DFT results

At the r²SCAN level, the (1 0 0) surface of LaCoGeN in P4/nmm, #129 (9.6 Å thick layer) shows a calculated E_gap of 0.0 eV.
According to r²SCAN, the (1 1 0) surface of Fe4Rh5Zn in P4/mmm, #123 (6.3 Å thick layer) has a calculated E_gap of 0.0 eV.
At the TPSS level, a neutral Se vacancy (next to 1 Cd and 3 Hg) in Cd3Hg2Se2Te3 in Cm (30-atom cell, from the pure elements) (remark: doubtful: it includes the strain energy of another functional's geometry) shows a formation energy of 1.3 eV.
According to LDA, the (1 0 0) surface of Ni2Si in P4/nmm, #129 (11.9 Å thick layer) has a calculated E_gap of 0.0 eV. Experiment gives bulk Ni2Si (Pnma) a band gap of 0 eV (metallic, no gap).
At the r2SCAN+D3(BJ)-ATM+SOC level, Zn2HgS3 in Cmc21, #36 shows an atomic volume of 21 Å³/atom.
At the PET-OMat-S (machine-learned potential) level, B19′ TiPd shows an atomic volume of 16 Å³/atom. Measurements on TiPd (Pm-3m) find a volume of 16.08 Å³/atom (diffraction).
At the LDA level, the (10-10) surface of Sc2C in P-3m1, #164 (5.7 Å thick layer) (remark: doubtful: it includes the strain energy of another functional's geometry) shows a surface energy per unit area of 1.9 J/m^2.
According to SevenNet-l3i5 (machine-learned potential), the (1 1 0) surface of HfNiGe in F-43m, #216 (8.2 Å thick layer) has a surface energy per unit area of 1.6 J/m^2.
According to BLYP, the (110) surface of La2O in P4/mmm (5.1 Å film) has a density of states N(E) averaged over approximately E_F ± 0.2 eV of 0.870 states/eV per atom.
At the MACE-MPA-0 (machine-learned potential) level, Al on the Mo site (Al_{Mo}) in alpha-MoB2 (on 1 of 8 sublattice sites) shows a ΔE_sub of 0.3 eV.
At the PBEsol level, As on the Si site (As_{Si}) (site 3 of 3) in Sc2CoPt3Si4 in P-4m2, #115 (on 1 of 16 sublattice sites) shows a ΔE_sub of 0.6 eV.
According to r²SCAN, the (11-20) surface of CaCu3 in R-3m (8.2 Å film) has a work function φ of 3.8 eV.
According to r²SCAN, the (1 1 0) surface of OsRuP4 in P2/m, #10 (12.6 Å thick layer) has a surface energy per unit area of 1.7 J/m^2.
At the r2SCAN+SOC level, a neutral Al-on-Pd antisite defect (Al_{Pd}) in Ta2PdAl3 in P63/mmc, #194 (cell size N_atoms = 36) shows a density of states N(E) averaged over approximately E_F ± 0.4 eV of 0.327 states/eV per atom.
According to r2SCAN+rVV10, a neutral vacancy on the Mg sublattice (V_{Mg}) in MgZn2Te3 in Cmc21, #36 (relative to the pure elements, supercell of 24 atoms) (remark: doubtful: it includes the strain energy of another functional's geometry) has a formation energy of 3.9 eV.
According to r²SCAN, SnGe2Te6 in C2/c, #15 has a length of lattice vector a of 13.44 Å, a unit cell dimension b of 12.78 Å, a lattice parameter c of 7.349 Å, a theoretical density of 5.572 g/cm³, a mean nearest-neighbour (NN) spacing of 2.663 Å and a β (conventional cell) of 103.4 °.
According to r²SCAN, Al substituting for Zn in Cu6ZnO8 in Fm-3m (1 in 4) has a length of lattice vector a of 8.988 Å, an avg. dopant–NN distance (8 neighbors) of 2.112 Å and a relative change in volume per atom of -0.466 %.
At the r2SCAN+SOC level, Hg on the In site (Hg_{In}) in Ti3Ir4In in P4/mmm, #123 (on 1 of 4 sublattice sites) shows a density of states N(E) averaged over approximately E_F ± 0.4 eV of 0.568 states/eV per atom.
At the OFR2 level, Ag on the In site (Ag_{In}) in hexagonal GdInO3 (on 1 of 6 sublattice sites) (remark: doubtful: it includes the strain energy of another functional's geometry) shows a ΔE_sub of 4.2 eV.
At the r²SCAN level, V2Pd2C in R-3m shows an atomic volume of 12 Å³/atom.
At the r²SCAN level, BaGa2O4 in P6322 shows an atomic volume of 16 Å³/atom.
At the PBEsol level, UCu2Si2 in P4/nmm, #129 shows a net spin moment of 0.4 μB per atom. As measured, UCu2Si2 (I4/mmm) has a saturation moment per atom of 0.31 μB (single crystal, 4.2 K, magnetisation).
At the r²SCAN level, Cd on the Al site (Cd_{Al}) (4-fold site) in Ba5InAl5 in P-6m2, #187 (on 1 of 15 sublattice sites) (remark: doubtful: the cells may differ in a second way, such as a distortion that only some of them made, so their differences needn't come from the stated change) shows a length of lattice vector a of 6.163 Å, a lattice parameter c of 11.23 Å, an avg. dopant–NN distance (4 neighbors) of 2.764 Å and a relative change in volume per atom of 1.577 %.
According to PBEsol, the (0 1 0) surface of LiO3 in Imm2, #44 (12.4 Å thick layer) has a density of states N(E) averaged over approximately E_F ± 0.2 eV of 0.192 states/eV per atom.
According to PBEsol, the (10-10) surface of Zn3SeTe2 in P63mc (3.6 Å film) has an ionization potential (IP) of 5.3 eV.
At the r²SCAN level, Mn on the Si site (Mn_{Si}) in B20 NiSi in P213, #198 (on 1 of 16 sublattice sites) shows a density of states N(E) averaged over approximately E_F ± 0.4 eV of 0.331 states/eV per atom, a spin polarization P close to the Fermi level of -11.56 %, a total magnetic moment per cell of 4.325 μ_B and a maximum site-projected spin moment of 3.733 μ_B.
At the HSE06 level, Hg3Zn2Te5 in F222 shows a calculated width of the largest electronic gap close to E_F of 0.648 eV and a calculated E_LUMO − E_HOMO of 0.648 eV.
At the r2SCAN+rVV10 level, the (1 0 1) surface of IrIn2 in I4/mcm, #140 (6.4 Å thick layer) shows a density of states N(E) averaged over approximately E_F ± 0.2 eV of 0.467 states/eV per atom.
According to SOGGA, Al on the Ge site (Al_{Ge}) (4-fold site) in Sr2AgGa4Ge3 in C222, #21 (on 1 of 9 sublattice sites) has a ΔE_sub of -0.1 eV.
At the r²SCAN level, a neutral vacancy on the Se sublattice (V_{Se}) (site 2 of 2) in ZrSSe in Pmn21, #31 (cell size N_atoms = 24) (remark: doubtful: the moment doesn't fit the electron count, so bands are partly filled on this k-mesh) shows a total magnetic moment per cell of 1.758 μ_B and a maximum site-projected spin moment of 0.304 μ_B.
According to TM, the (110) surface of Ru2GeSi in Fm-3m (4.2 Å film) (remark: doubtful: it includes the strain energy of another functional's geometry) has a surface energy per unit area of 2.1 J/m^2.
At the r²SCAN level, the (1 0 0) surface of ordered Si1.5Ge0.5C in Pmn21, #31 (4.7 Å thick layer) shows a surface energy per unit area of 2.0 J/m^2.